Computed values

When InSe (P63/mmc) at ambient pressure is measured, the highest zone-centre phonon is 226.7 cm⁻¹ (single crystal, Raman). With rev-vdW-DF2, we obtain for beta-indium(II) selenide in P6_3/mmc, No. 194 (1 GPa) (remark: without LO-TO splitting) a maximum zone-center phonon frequency (no LO-TO splitting) of 224 1/cm.
Calculations on K2LiGaF6 in Fm-3m, No. 225 (7.5 GPa) with PET-OMAD-S+D3(BJ) (machine-learned potential) yield a volume of 11.0 Å³ per atom.
Calculations on Cu3Au-type TiIr3 (8 GPa) with HISS yield an average DOS within approximately ±0.2 eV of the Fermi level of 0.400 states/eV per atom and a ⟨vF⟩ of 6.358 10⁵ m/s.
Calculations on silver sesquioxide (Ag2O3) in Fdd2, No. 43 (-2% biaxial strain parallel to (100)) with PBEsol yield a directionally averaged hole effective mass (harmonic mean) of 2.660 m_e, a ΔE vs. the undeformed cell of 5.628 meV/atom and an average in-plane stress (tensile positive) of -3.485 GPa.
With WC, we obtain for AuSb3O6 in P2/m, No. 10 (10 GPa) a calculated Eg (direct) of 0.664 eV.
With r2SCAN, we obtain for CaRhS3 in Cmcm, No. 63 a volume of 18.3 Å³ per atom.
Calculations on MgSc4Al5 in P4/mmm, No. 123 (+3% biaxial strain parallel to (001)) with PBEsol yield a volume of 19.0 Å³ per atom.
With r2SCAN, we obtain for Pb4Sn2Se5Te in P3m1, No. 156 a calculated E_gap of 0.45 eV.
With r2SCAN, we obtain for InAlPSb in P2_1/m, No. 11 (-2% biaxial strain parallel to (001)) an a-axis lattice constant of 3.733 Å, a lattice parameter b of 4.871 Å, a c of 9.933 Å, a theoretical density of 5.449 g cm⁻³, a mean nearest-neighbour distance of 2.595 Å and a minimum first-shell coordination distance d_min of Al of 2.386 Å.
With LDA, we obtain for Cd5SnS5Se in Cm, No. 8 (lattice fixed to that of Cd5ZnS5Se) a calculated E_gap of 1.03 eV.
With WC, we obtain for CsIn4I5 in R-3m, No. 166 a lowest ω_opt(Γ) (< 0 if imaginary) of 27.74 1/cm.
Calculations on InBPAs in R3m, No. 160 with HSE06 (remark: doubtful: it includes the strain energy of another functional's geometry) yield an enthalpy of formation of 0.01 eV atom⁻¹.
With HSE06, we obtain for TlGeSbBr6 in P312, No. 149 a calculated Eg (direct) of 2.798 eV.
With r2SCAN, we obtain for Pb5Bi2O2 in P4/mmm an average DOS within approximately ±0.2 eV of the Fermi level of 0.054 states/eV per atom.
With ωB97X, we obtain for Sr2GaO3Br in P4/nmm (at 9 GPa) a calculated Eg (direct) of 9.813 eV.
When U3O8 (Amm2) is measured, the band gap is 1.89 eV (film, UV-vis spectroscopy). With BEEF-vdW, we obtain for uranous-uranic oxide (U3O8) in Cmmm, No. 65 (initial space group Cmmm) (remark: doubtful) a calculated E_gap of 0.00 eV.
With PBEsol, we obtain for InAl2As3 in Imm2, No. 44 (+1% axial strain in the [001] direction) (remark: doubtful) a static dielectric constant ε0 of 13.3.
Calculations on Rh4AuMg3 in I4_1/amd, No. 141 with r2SCAN yield a volume of 14.9 Å³ per atom.
With LDA (VWN), we obtain for Fe4ZnGa in C2/m, No. 12 (parallel spins) a magnetization M of 1.43 μB/atom.
Measurements on GaTaO4 (P2/c) find a = 4.592, b = 5.569, c = 4.965 Å (powder, Rietveld refinement, on the paper's own axes). Calculations on wolframite-type gallium orthotantalate with r2SCAN yield an a-axis lattice constant of 4.602 Å, a lattice parameter b of 5.586 Å, a c of 4.978 Å, a theoretical density of 8.166 g cm⁻³, a mean nearest-neighbour distance of 1.931 Å and a lattice parameter β (conventional cell) of 90.53 degrees.
Calculations on Hg3Zn3SSe5 in P3m1 (+1.2% biaxial strain in the (0001) plane) with r2SCAN yield an a-axis lattice constant of 4.188 Å, a c of 20.47 Å, a theoretical density of 6.541 g cm⁻³, a mean nearest-neighbour distance of 2.520 Å, a minimum first-shell coordination distance d_min of Zn of 2.457 Å and a distance from zinc to the furthest atom in its first coordination sphere of 2.530 Å.
Calculations on platinum ditelluride (PtTe2) in Pa-3, No. 205 with PET-MAD-S 1.6 (machine-learned potential) yield a modulus of rigidity (Hill average) of 9.30 GPa, a polycrystalline Young's modulus (Hill) of 26.93 GPa, an elastic stiffness constant C11 of 94.21 GPa, an elastic stiffness constant C12 of 83.05 GPa, an elastic stiffness constant C44 of 13.09 GPa and a Poisson's ratio (Voigt–Reuss–Hill average) of 0.448.
With PET-MAD-S 1.6 (machine-learned potential), we obtain for Nb3ZnIn2 in P4/mmm a volume of 18.4 Å³ per atom.
With mBEEF, we obtain for α-cristobalite silicon(IV) oxide a directionally averaged hole effective mass (harmonic mean) of 1.794 m_e.